Calculated properties

| crystal | space group | case | experimental value | theory | remark | result |
|---|---|---|---|---|---|---|
| CaSi2Al2 | P4/nmm, no. 129 | - | CaSi2Al2 (P-3m1): volume 21.11 Å³/atom (diffraction) | r2SCAN | - | V/N 19.9 Å³ per atom |
| ordered HgS0.25Te0.75 | P3m1, no. 156 | - | - | r²SCAN0 | doubtful: the k-mesh, or the interpolation on it, may be too coarse | calculated electronic band gap 0.40 eV |
| intermetallic Ti5MoCo4 | P4/mmm, no. 123 | - | - | vdW-DF-cx | doubtful: it includes the strain energy of another functional's geometry | formation energy per atom -0.36 eV per atom |
| BeCdPb2Bi4 | I-4 | - | - | r2SCAN | without LO-TO splitting | highest optical phonon frequency at Γ 414 cm^-1 |
| Sr2TiRuO6 | Fm-3m | - | - | r2SCAN | - | electronic density of states near the Fermi level (within about 0.4 eV) 0.208 states/eV per atom; spin polarisation in the vicinity of the Fermi level -97.25 %; highest Γ-point phonon frequency of the simulation cell 813.9 cm^-1; largest local magnetic moment (spin contribution) 1.252 μB |
| intermetallic LaPdGaSn | R3m, no. 160 | - | - | PET-OMAD-S (machine-learned potential) | - | bulk modulus B 76 GPa |
| intermetallic Nb8TaW3 | C2/m, no. 12 | - | - | r2SCAN | - | V/N 17.4 Å³ per atom |
| Ca3Se2Te | P-3m1, no. 164 | at 3 GPa | - | HSE06 | - | calculated lowest direct band-gap energy E_dir 3.142 eV |
| rock-salt HfN | - | +2% biaxial strain in the (111) plane | unstrained HfN (Fm-3m): volume 11.53 Å³/atom (diffraction) | r²SCAN+D3(BJ)-ATM+SOC | - | V/N 11.8 Å³ per atom |
| TiHfMoC3 | Imm2 | - | - | PET-OMAD-S (machine-learned potential) | - | Hill-averaged shear modulus G_H 150.3 GPa; Young's modulus E in the Hill approximation 377.9 GPa; Voigt-Reuss-Hill Poisson ratio ν_VRH 0.257; v_L (polycrystal) 7.047 km s⁻¹; polycrystalline shear wave velocity 4.028 km s⁻¹; elastic Debye temperature θ_D 604.6 K |
| scandium tin selenide Sc2SnSe5 | P-1, no. 2 | - | - | optB88-vdW | - | V/N 26.5 Å³ per atom |
| ordered GeSe0.5Te0.5 | R3m, no. 160 | +1.5% uniaxial strain along [1-100] | - | rVV10 | - | lowest optical phonon frequency at Γ (imaginary shown as negative) 43.70 cm^-1 |